According to LDA, the barium lead magnesium oxide BaPb2MgO [P4/mmm, No. 123] has a mean atomic volume of 25.6 Å^3/atom. At the MACE-MPA-0 (machine-learned potential) level, CsKO [R3m] (remark: doubtful: it relaxed to a cell whose proportions differ from the given one's by over 8%) shows a mean atomic volume of 36.9 Å^3/atom. As measured, BaSbO2Cl (Cmcm) has a volume of 20.63 Å³/atom (diffraction). According to MACE-MPA-0 (machine-learned potential), BaSbO2Cl [Cmcm, No. 63] has a mean atomic volume of 21.9 Å^3/atom. At the r2SCAN+rVV10 level, the Ta-Ni compound Ta3Ni [Pm-3n, No. 223] shows a mean atomic volume of 16.1 Å^3/atom. According to SCAN+rVV10, the Pt-Pd compound PtPd [P-6m2, No. 187] has a mean atomic volume of 14.7 Å^3/atom. At the SevenNet-0 (machine-learned potential) level, the zirconium titanium vanadium nitride Zr4TiVN6 [P3m1, No. 156] shows a mean atomic volume of 11.3 Å^3/atom. According to MACE-MPA-0 (machine-learned potential), In3AlSb2As2 [R3m, No. 160] ((0001) plane strained biaxially by +2.4%) has a mean atomic volume of 32.1 Å^3/atom. At the PBEsol level, the rhodium gallium germanide Rh4Ga3Ge [P4/mmm, No. 123] shows a mean atomic volume of 13.6 Å^3/atom. At the LDA level, hexagonal Ti3Sn shows a mean atomic volume of 16.8 Å^3/atom. Experimentally, ZnSe (F-43m) has a volume of 22.76 Å³/atom (diffraction). At the Stillinger-Weber (force field) level, the zinc selenide ZnSe [P3m1, No. 156] shows a mean atomic volume of 22.8 Å^3/atom. At the r2SCAN level, the Hf-Zr-Mo compound HfZrMo4 [F-43m, No. 216] shows a mean atomic volume of 18.1 Å^3/atom. At the PET-OMat-S+D3(BJ) (machine-learned potential) level, HfSn4S6Se4 [P3m1, No. 156] ((0001) plane strained biaxially by -0.75%) shows a mean atomic volume of 23.3 Å^3/atom. At the HSE06 level, the Ag-Cu-Al compound AgCuAl [Fmmm, No. 69] shows a mean atomic volume of 15.8 Å^3/atom. At the PBEsol level, the potassium sodium zinc arsenide KNaZn2As2 [P-3m1, No. 164] shows a mean atomic volume of 23.5 Å^3/atom. According to r2SCAN, Ba2SiS4 [P2_1/m, No. 11] has a mean atomic volume of 27.3 Å^3/atom. According to r2SCAN, Ge4SSe3 [R-3m, No. 166] has a mean atomic volume of 21.5 Å^3/atom. According to r2SCAN, the barium calcium telluride Ba4CaTe5 [R-3m, No. 166] has a mean atomic volume of 41.6 Å^3/atom. At the MACE-MPA-0 (machine-learned potential) level, Cd2GeSe4 [I-42m, No. 121] shows a mean atomic volume of 30.0 Å^3/atom. At the LDA level, YClBr2 [C2/m] shows a mean atomic volume of 31.0 Å^3/atom. At the HISS level, GeSn9 [R3m, No. 160] shows a mean atomic volume of 33.2 Å^3/atom. According to PBEsol, Cs2MoO2S2 [C2/c] (-1.2% biaxial strain in the (001) plane) has a mean atomic volume of 27.7 Å^3/atom. According to HSE06, LiTlGeF6 [P312, No. 149] has a mean atomic volume of 15.9 Å^3/atom. At the PBEsol level, the titanium rhenium silicide TiReSi [P-62m, No. 189] shows a mean atomic volume of 14.1 Å^3/atom. At the mBEEF level, CsKPdO2 [C2/m] shows a mean atomic volume of 20.0 Å^3/atom.